First-principles data

Task: estimate the r2SCAN+U result for K$_2$WF$_6$ in P4$_2$/mnm.
Answer: calculated direct gap E$_g$^dir 2.41 eV and calculated band gap with SOC 2.29 eV

Q: What does r2SCAN+rVV10 give for RbHoBr$_4$ in C2/c (remark: 4f levels left out)?
A: The calculated direct gap E$_g$^dir is 4.59 eV.

Q: What does r²SCAN give for LiAgTcF$_6$ in P$\bar{3}$1c?
A: The calculated direct gap E$_g$^dir is 2.42 eV.

Task: estimate the r2SCAN+rVV10 result for Tl$_2$HgPuCl$_6$ in R3.
Answer: calculated direct gap E$_g$^dir 0.91 eV and calculated band gap with SOC 1.04 eV

Task: estimate the HSE result for C$_{14}$H$_{12}$CdO$_7$ in Ima2.
Answer: calculated direct gap E$_g$^dir 4.30 eV and calculated band gap with SOC 4.28 eV

Task: estimate the HSE result for RaMg$_2$RuH$_8$ in P4$_2$/mmc.
Answer: calculated direct gap E$_g$^dir 3.39 eV, calculated band gap with SOC 3.24 eV and calculated smallest direct gap including spin–orbit coupling (SOC) 3.30 eV

Task: estimate the HSE result for AgUVO$_6$ in P2$_1$/c.
Answer: calculated direct gap E$_g$^dir 3.38 eV, calculated band gap with SOC 3.20 eV and calculated smallest direct gap including spin–orbit coupling (SOC) 3.20 eV

When AgSbO3 (R-3) is measured, the optical gap is 2.5 eV (at room temperature, by spectroscopic ellipsometry, on a pressed pellet). When AgSbO3 (Fd-3m) is measured, the band gap is 2.3 eV (powder, spectroscopic ellipsometry).
Q: What does HSE give for ilmenite silver antimonate?
A: The calculated direct gap E$_g$^dir is 1.85 eV, the calculated band gap with SOC is 1.79 eV and the calculated smallest direct gap including spin–orbit coupling (SOC) is 1.81 eV.

Q: What does HSE give for Cs$_2$AgPuI$_6$ in C2/m?
A: The calculated direct gap E$_g$^dir is 2.65 eV.

Q: What does HSE give for C3H9NO3S in P212121?
A: The calculated direct gap E$_g$^dir is 7.63 eV and the calculated band gap with SOC is 7.63 eV.

Q: What does HSE give for Rb$_2$NbO$_3$F in I4mm?
A: The calculated direct gap E$_g$^dir is 3.88 eV and the calculated band gap with SOC is 2.98 eV.

Task: estimate the HSE result for EuSeO4 in Cmcm.
Answer: calculated direct gap E$_g$^dir 1.58 eV

Q: What does HSE give for Na$_3$PaGe$_2$Te$_6$ in C2/m?
A: The calculated direct gap E$_g$^dir is 1.71 eV, the calculated band gap with SOC is 1.48 eV and the calculated smallest direct gap including spin–orbit coupling (SOC) is 1.56 eV.

Q: What does HSE give for sodium hexafluoroarsenate in Fm$\bar{3}$m?
A: The calculated direct gap E$_g$^dir is 8.11 eV and the calculated band gap with SOC is 8.10 eV.

Task: estimate the HSE result for Sr2YMn2GaO7 in Ima2.
Answer: calculated direct gap E$_g$^dir 2.28 eV

Q: What does HSE give for NpOCl$_4$ in I4/m?
A: The calculated direct gap E$_g$^dir is 2.63 eV.

Q: What does HSE give for Li$_2$Ni$_3$GaO$_8$ in C2/m?
A: The calculated direct gap E$_g$^dir is 2.33 eV.

Q: What does HSE give for C$_{16}$H$_{12}$CdN$_{10}$S$_2$ in P$\bar{1}$?
A: The calculated direct gap E$_g$^dir is 4.17 eV and the calculated band gap with SOC is 4.15 eV.

Task: estimate the HSE result for ScMoF$_6$ in Fm$\bar{3}$m.
Answer: calculated direct gap E$_g$^dir 4.16 eV

Task: estimate the HSE result for NaAg$_2$ThCl$_8$ in P2/m.
Answer: calculated direct gap E$_g$^dir 0.37 eV and calculated band gap with SOC 0.31 eV

Q: What does HSE give for BaFe$_2$I$_8$ in C2/m?
A: The calculated direct gap E$_g$^dir is 2.22 eV and the calculated band gap with SOC is 2.02 eV.

Q: What does HSE give for C$_9$H$_{10}$N$_4$O$_3$ in P$\bar{1}$?
A: The calculated direct gap E$_g$^dir is 4.50 eV and the calculated band gap with SOC is 4.50 eV.

Task: estimate the HSE result for H$_2$S·2HF in P1.
Answer: calculated direct gap E$_g$^dir 6.28 eV and calculated band gap with SOC 6.28 eV

Task: estimate the HSE result for TlU$_2$O$_6$ in Imma.
Answer: calculated direct gap E$_g$^dir 2.88 eV

Q: What does r2SCAN+rVV10 give for Tl2Ag2ThTe4 in C2/m?
A: The calculated direct gap E$_g$^dir is 1.15 eV and the calculated band gap with SOC is 1.08 eV.

Task: estimate the HSE result for SrBeGe$_2$O$_6$ in C2/c.
Answer: calculated direct gap E$_g$^dir 5.18 eV and calculated band gap with SOC 5.06 eV

Q: What does r²SCAN give for AgAuO$_2$ in Pmna?
A: The calculated direct gap E$_g$^dir is 0.85 eV and the calculated band gap with SOC is 0.49 eV.

As measured, LiTaO3 (R3c) has a smallest direct gap of 4.9 eV (298 K) and a band gap of 4.8 eV.
Q: What does r²SCAN give for ilmenite-type lithium tantalate?
A: The calculated direct gap E$_g$^dir is 5.03 eV and the calculated band gap with SOC is 4.98 eV.

Task: estimate the r2SCAN+rVV10 result for Na3PrI6 in C2, No. 5 (remark: 4f levels left out).
Answer: calculated direct gap E$_g$^dir 3.56 eV, calculated band gap with SOC 3.14 eV and calculated smallest direct gap including spin–orbit coupling (SOC) 3.38 eV

Task: estimate the HSE result for CdNi$_2$TeO$_6$ in R3.
Answer: calculated direct gap E$_g$^dir 3.01 eV and calculated band gap with SOC 2.88 eV

Q: What does r²SCAN give for Li2HfSe2S in Immm?
A: The calculated direct gap E$_g$^dir is 1.55 eV and the calculated band gap with SOC is 1.09 eV.

Q: What does HSE give for (O$_2$)PdF$_5$ in P1?
A: The calculated direct gap E$_g$^dir is 1.65 eV.